First-principles data

Q: What does DFT-HSE06 give for trigonal Y3GaAl2N6 (P3m1)?
A: The volume is 14.3 Å³/atom.

Task: estimate the DFT-r2SCAN result for monoclinic MnIr3 (P2/m).
Answer: volume 14.1 Å³/atom

Task: estimate the rVV10 result for hexagonal ZrS2 (P63mc).
Answer: volume 23.4 Å³/atom

Q: What does DFT-HSE06 give for ZrMo2SiC4 (P3m1) (-0.5% biaxial strain in the (10-10) plane)?
A: The volume is 12.6 Å³/atom.

Task: estimate the DFT-PBEsol result for trigonal In4Ga2P3As3 (P3m1) (at 4 gigapascals).
Answer: volume 23.6 Å³/atom

Task: estimate the r2SCAN+SOC result for rhombohedral Zr2CO (R-3m) (uniaxially strained by +1% along [0001]).
Answer: volume 12.7 Å³/atom

Q: What does r2SCAN+D3(BJ) give for black P (Cmce)?
A: The volume is 19.4 Å³/atom.
As measured, P (Cmce) has a volume of 19.03 Å³/atom (293 K, diffraction).

Q: What does DFT-PBEsol give for orthorhombic TaVPt6 (Cmmm) ((001) biaxial strain, ε = +2.4%)?
A: The volume is 15.4 Å³/atom.